Within PET-OMat-S (machine-learned potential), Cs2NaAlCl6 in Fm-3m, No. 225 is found to have an average volume per atom of 28.5 Å³ per atom.
ordered Ge1.5Si1.5N4 in C2, No. 5 (under biaxial strain of +2% in the (010) plane) was studied in PBE0@PBE, where its calculated band gap equals 4.97 eV.
Within rev-vdW-DF2, tetragonal BaSnF4 (under biaxial strain of -1.6% in the (001) plane) is found to have a calculated Eg^dir of 3.595 eV.
Within DFT-PBEsol, a sheet of ZrTiSe4 (+1% biaxial strain in its plane) is found to have a mean nearest-neighbour distance of 2.582 Å, a thickness between the outermost atoms of 3.148 Å, a shortest Ti–neighbor distance in the first coordination shell of 2.565 Å and a longest Ti–X distance (X = first-shell neighbor) of 2.567 Å.
Li3VO4 in Pmn21, No. 31 (+1.6% uniaxial strain parallel to [010]) was studied in r2SCANh, where its calculated Eg^dir equals 5.232 eV. Experimentally, unstrained Li3VO4 (Pmn21) has an optical gap of 3.87 eV (single crystal, UV-visible transmission edge).
ordered Cd0.5Hg0.5S in Pmn21, No. 31 was studied in DFT-PBE, where its K0 equals 52 GPa.
Within SevenNet-0 (machine-learned potential), Hf3Ni2Si3 in Cmcm, No. 63 is found to have an average volume per atom of 15.3 Å³ per atom. In the lab, it shows a volume of 15.35 Å³/atom (diffraction).
Within r2SCAN+rVV10, ordered In2S1.5Te1.5 in C2/m, No. 12 (under biaxial strain of -2% in the (100) plane) is found to have an average volume per atom of 27.3 Å³ per atom.